Within r2SCAN meta-GGA, Hf18MgN12S15 [Cm] is found to have a volume of 16.1 Å³ per atom.

Within the study of adsorption in HSE06+D4 (starting from r2SCAN's structures), the (100) surface plane of AlZn2CuS4 [I-4] (slab: large) is found to have an adsorption energy of CO by HSE06+D4 of -1.08 eV.

Mg7Cu8CdP8 [Pm] was studied in r2SCAN meta-GGA, where its volume equals 14.9 Å³ per atom.

IrGaLa2O6 [P21/c] was studied in r2SCAN meta-GGA, where its density equals 8.57 g/cm³, its energy above competing phases equals 41 meV/atom and its cohesive energy equals 6.06 eV/atom.

Nb4Zr4ScLi11Te8O48 [P1] was studied in r2SCANh, where its formation energy equals -2.19 eV per atom.

The (111) surface plane of Pt3Mg [Pm-3m] was studied in BEEF-vdW, on RPBE's structures, where its adsorption energy of H by BEEF-vdW equals -0.33 eV.

TiHgO3 [P21/c] was studied in r2SCAN meta-GGA, where its calculated least direct gap equals 2.90 eV.

Within r2SCAN meta-GGA, VTa13B4C12 [P-3m1] is found to have a density of 13.56 g/cm³, an energy above competing phases of 19 meV/atom, a cohesive energy of 8.16 eV/atom and a states at Fermi level of 0.33 per eV per atom.

Mg3B2N4 [Ccce] was studied in HSE06 hybrid DFT, where its calculated least direct gap equals 4.27 eV, its density equals 1.93 g/cm³ and its energy above competing phases equals 59 meV/atom.

Within r2SCAN meta-GGA, B20 FeGe [P213] is found to have a shear modulus of 66 GPa and a Young's modulus of 164 GPa.

Within r2SCAN meta-GGA, TaThN3 [Cmcm] is found to have a formation energy of -1.56 eV per atom.

baddeleyite-type TiO2 was studied in DD-r2SCANH, where its calculated band gap equals 3.94 eV. As measured, TiO2 (I41/amd) has an optical gap of 3.2 eV (the edge, not the first allowed direct transition, at room temperature, by optical absorption).